Compound	Symmetry	Method	Result	observed
Lu3TaO7	C2221, orthorhombic	HSE06	calculated direct gap Eg^dir 5.20 eV	-
Gd11Al20SbO48	F222, orthorhombic	HSE06	calculated direct gap Eg^dir 4.55 eV; bandgap calculated with spin–orbit coupling (SOC) 4.45 eV	-
BiWSbO6	C2, monoclinic	HSEsol	calculated direct gap Eg^dir 3.12 eV; bandgap calculated with spin–orbit coupling (SOC) 2.69 eV; mass per unit volume 8.27 g/cm3	-
MgZrMo3O12	Pna21, orthorhombic	HSE06	calculated direct gap Eg^dir 5.00 eV	-
ZnTe	F-43m	HSE06	calculated direct gap Eg^dir 2.15 eV; bandgap calculated with spin–orbit coupling (SOC) 1.85 eV; mass per unit volume 5.52 g/cm3; energy above the convex hull of competing phases -417 meV/atom	band gap = 2.25 eV (zinc blende), band gap = 2.26 eV (bulk), density = 5.51 g/cm³ (300 K)
La2O2(O2)	C2/m, monoclinic	HSE06	calculated direct gap Eg^dir 5.45 eV	-
NaGaO2	R-3m, rhombohedral	HSE06	calculated direct gap Eg^dir 5.23 eV; bandgap calculated with spin–orbit coupling (SOC) 5.01 eV; mass per unit volume 5.06 g/cm3; energy above the convex hull of competing phases 51 meV/atom	NaGaO2 (β-NaFeO2 type, Pna21): density = 3.91 g/cm³
Rb3As2Cl9	Pnma, orthorhombic	HSE06	calculated direct gap Eg^dir 3.19 eV	-
GdHI2	P63/mmc, hexagonal	HSE06	calculated direct gap Eg^dir 3.84 eV	-
BaCrO4	I41/a	HSE06	calculated direct gap Eg^dir 4.11 eV	BaCrO4 (Pnma): band gap = 2.6 eV
α-LiAlO2	R-3m	HSE06	calculated direct gap Eg^dir 8.56 eV	-
PbCu2O2	C2/c, monoclinic	HSE06	calculated direct gap Eg^dir 1.91 eV; bandgap calculated with spin–orbit coupling (SOC) 1.72 eV; mass per unit volume 7.83 g/cm3; energy above the convex hull of competing phases 0 meV/atom	band gap = 1.7 eV (powder, optical measurement)
Cd4MnTe4Se	I-4, tetragonal	HSE06	calculated direct gap Eg^dir 1.85 eV	-
tetragonal inverse spinel Zn2GeO4	-	r2SCAN	calculated direct gap Eg^dir 2.43 eV	Zn2GeO4 (R-3): band gap = 4.4 eV (powder, diffuse reflectance)
LiCaBi	Pnma	HSE06	calculated direct gap Eg^dir 1.04 eV	-
ZnWN2	P63mc, hexagonal	HSE06	calculated direct gap Eg^dir 1.95 eV	-